Within PW91, dibarium nitride [#166] (at 1 GPa) is found to have an electronic DOS in a window of about ±0.2 eV centered on the Fermi energy of 0.649 states/eV per atom and an average band velocity magnitude at E$_{F}$ of 2.787 10⁵ m/s.
Within DFT (PBE), B20 NiSi [P213] (-1.5% uniaxial strain along [110]) is found to have an electronic DOS in a window of about ±0.2 eV centered on the Fermi energy of 0.342 states/eV per atom, an energy difference ΔE with respect to the unstrained lattice of 1.392 meV per atom and a uniaxial stress (tension positive) of -2.484 GPa.
SnW$_{3}$S$_{7}$Se [#156] was studied in rev-vdW-DF2, where its mass density equals 6.975 g/cm³, its mean nearest-neighbour (NN) spacing equals 2.472 Å, its lattice parameter along the a axis equals 3.290 Å, its unit-cell parameter c equals 24.73 Å and its mean bond length between the Sn site and its 6 nearest neighbours equals 2.528 Å.
Within DFT (PBE), a 2D form of ZrSSe is found to have a lowest optical phonon frequency at Γ (imaginary shown as negative) of 104.6 1/cm.
Within AM05, Rb$_{3}$CrBr$_{6}$ (rubidium chromium bromide) [#139] (at 2 GPa) is found to have a volume per atom of 36.0 Å^3/atom.
hexagonal zinc selenide was studied in PET-MAD-S 1.6+D3(BJ) (machine-learned potential), where its volume per atom equals 22.4 Å^3/atom. As measured, it has a volume of 22.39 Å³/atom (diffraction).
Within PET-OMat-S (machine-learned potential), intermetallic AgCuRu [#156] is found to have an elastic constant C$_{44}$ of 44.82 GPa, a Voigt-Reuss-Hill Poisson ratio ν$_{VRH}$ of 0.336, a longitudinal wave speed c$_{L}$ in a polycrystal of 4.818 km s⁻¹, a polycrystalline shear wave velocity of 2.397 km s⁻¹ and a Debye characteristic temperature from elastic data of 328.6 K.
Within PET-OMat-S+D3(BJ) (machine-learned potential), InGa$_{4}$AlN$_{6}$ (indium gallium aluminum nitride) [#146] is found to have a volume per atom of 11.9 Å^3/atom.
Within DFT (r2SCAN), Ni2In-type dicobalt germanide is found to have a mass density of 9.441 g/cm³, a mean nearest-neighbour (NN) spacing of 2.347 Å, a lattice parameter along the a axis of 3.957 Å, a unit-cell parameter c of 4.942 Å and an average first-shell bond length around the Co site of 2.539 Å. In experiments on Co2Ge (P63/mmc), the density is 8.91 g/cm³ (hexagonal) and a = 3.914, c = 5.004 Å (X-ray diffraction).
trigonal magnesium arsenide was studied in DFT (PBEsol), where its hole effective mass (harmonic mean over directions) equals 0.166 m₀.
Within MACE-MPA-0 (machine-learned potential), Cd2Zn6S5Se3 [P3m1] (+1.5% biaxial strain in the (11-20) plane) is found to have a volume per atom of 23.3 Å^3/atom.
intermetallic V$_{3}$Mn$_{3}$Sn$_{2}$ [#6] (at 7.5 GPa) was studied in DFT (r2SCAN) (remark: doubtful), where its electronic DOS in a window of about ±0.2 eV centered on the Fermi energy equals 0.637 states/eV per atom, its spin polarisation near the Fermi level equals 14.94 % and its maximum atom-resolved spin moment equals 2.549 Bohr magnetons.
La$_{2}$ScAlO$_{6}$ (lanthanum scandium aluminum oxide) [#123] (at 4 GPa) was studied in TPSS, where its calculated direct gap E$_{g}$,dir equals 3.018 eV.
Within DFT (PBEsol), intermetallic Co$_{3}$Ni$_{3}$Cu$_{2}$ [#25] ((100) biaxial strain, ε = +1%) is found to have an electronic DOS in a window of about ±0.2 eV centered on the Fermi energy of 1.100 states/eV per atom, a spin polarisation near the Fermi level of -68.04 %, a maximum atom-resolved spin moment of 1.662 Bohr magnetons, an energy difference ΔE with respect to the unstrained lattice of 2.590 meV per atom and a mean in-plane stress σ$_{∥}$ (positive = tensile) of 3.946 GPa.
Within DFT (PBE), germanium diselenide [#43] is found to have an average electron effective mass of 0.29 m₀.
ordered In$_{0.5}$Ga$_{0.5}$As$_{0.5}$Sb$_{0.5}$ [#160] (+3% biaxial strain in (10$\bar{1}$0), no Poisson relaxation) was studied in DFT (PBEsol), where its D(E$_{F}$) equals 0.116 states/eV per atom, its energy difference ΔE with respect to the unstrained lattice equals 17.93 meV per atom and its mean in-plane stress σ$_{∥}$ (positive = tensile) equals 3.126 GPa.
L21 Ni$_{2}$MnSi was studied in DFT (PBE), where its electronic DOS in a window of about ±0.2 eV centered on the Fermi energy equals 0.687 states/eV per atom, its average band velocity magnitude at E$_{F}$ equals 3.938 10⁵ m/s, its spin polarisation near the Fermi level equals -28.70 % and its maximum atom-resolved spin moment equals 3.216 Bohr magnetons.
Within GFN1-xTB (tight binding), ordered Ga$_{0.75}$Al$_{0.25}$P$_{0.5}$As$_{0.5}$ [#24] is found to have a volume per atom of 22.7 Å^3/atom.
Within DFT (PBEsol), intermetallic RuIr [#123] is found to have a lowest optical phonon frequency at Γ (imaginary shown as negative) of 158.3 1/cm.
GeBi$_{4}$Te$_{7}$ [#164] (at 2 GPa) was studied in HSE06@PBE (remark: doubtful: the step to a band edge, which was taken from another method's bands, may not hold here), where its calculated direct gap E$_{g}$,dir equals 0.584 eV. In experiments on GeBi4Te7 (P-3m1) at ambient pressure, the band gap is 0.22 eV (0 K, intrinsic conductivity against temperature).
SrAl$_{2}$TiO$_{6}$ (strontium aluminum titanium oxide) [#44] (at 3 GPa) was studied in DFT (PBE), where its volume per atom equals 10.2 Å^3/atom.
Sn [R-3] was studied in revPBE, where its electronic DOS in a window of about ±0.2 eV centered on the Fermi energy equals 0.218 states/eV per atom.
CuPt-ordered InP$_{0.5}$As$_{0.5}$ [#160] ((10$\bar{1}$0) biaxial strain, ε = -1.5%) was studied in PET-OMAD-S (machine-learned potential), where its energy difference ΔE with respect to the unstrained lattice equals 4.204 meV per atom and its mean in-plane stress σ$_{∥}$ (positive = tensile) equals -1.665 GPa.
Within WC, V$_{2}$WMo$_{2}$C$_{5}$ (vanadium tungsten molybdenum carbide) [#166] (lattice fixed to that of V$_{2}$WNb$_{2}$C$_{5}$) is found to have an electronic DOS in a window of about ±0.2 eV centered on the Fermi energy of 0.503 states/eV per atom.